Simulation summary

Compound	Space group	System	measured	Method	Remark	Work function φ [eV]
V5Mo4Rh (110) surface	P4/mmm	6.4 Å thick	-	GGA-PBEsol	-	4.81
marcasite-type ruthenium dinitride (100) surface	-	4.1 Å thick	-	r²SCAN	-	4.77
Cr2Al3 (001) surface	P4_132	11.3 Å thick	-	GGA-PBEsol	doubtful	4.34
YMn2Si (11-20) surface	R3m	7.7 Å thick	-	r²SCAN	doubtful	3.99
4Hb-tantalum(IV) sulfide	P6_3/mmc	2D sheet, 1-layer-thick film	TaS2 (P-3m1): work function 5.2 eV	r2SCAN+D3(BJ)	-	5.13
Co3Si (100) surface	Pmmn	4.0 Å thick	-	HSEsol	doubtful	4.62
SrCa2Au	P4mm	(110) surface, 10.6 Å film	-	HSE12s+SOC	-	2.75
BiO2 (bismuth tetroxide)	C2/c	(001) face, 11.9 Å thick	-	vdW-DF2	-	6.85
Nb3WMo2	Imma	(001) surface, 20.3 Å film	-	SG4	-	4.52
Ta2CS2 (tantalum carbosulfide)	-	vanadium incorporated on the tantalum sublattice in a sheet, 1/14 substitution	-	r2SCAN+D3(BJ)-ATM	doubtful	5.55
Mg2PtSn (110) surface	P4/mmm	4.4 Å thick	-	vdW-DF2	doubtful	4.24
Pd2Te3 (10-11) surface	R-3c	11.5 Å thick	-	HSE	-	5.12
Sc3AsTe (010) surface	P2_1/m	3.9 Å thick	-	DFT-LDA	-	3.49
ordered Hf0.5Zr0.25Ti0.25Te2	-	2D sheet	-	r2SCAN+SOC	-	4.90
Sc5RuAl4	P4/mmm	(110) surface, 4.7 Å film	-	r²SCAN	-	3.49
PtCu6 (10-11) surface	R-3	12.9 Å thick	-	GGA-PBEsol	-	4.55
TaMnPt2 (100) surface	I4/mmm	5.8 Å thick	-	r²SCAN	-	4.71
Hf2Zr2NbN5	I4mm	(110) surface, 9.0 Å film	-	GGA-PBEsol	-	2.42
Mg3La3Pd2In	P-62m	(10-10) surface, 6.5 Å film	-	r2SCAN+SOC	-	2.66
BaCuGa3 (100) surface	I4mm	6.6 Å thick	-	GGA-PBEsol	-	3.39
MoRu3Si2	-	(110) film, about 8 Å thick (on the ordered crystal's own axes), with Ni for the outermost Ru	-	HSE	-	4.64
TiPd4Al3 (11-20) surface	R-3m	10.9 Å thick	-	WC	-	4.38
TiCo3Al2 (010) surface	Cmmm	6.1 Å thick	-	BEEF-vdW	-	4.88
Y5Ir2 (001) surface	C2/c	10.6 Å thick	-	HSE	-	3.10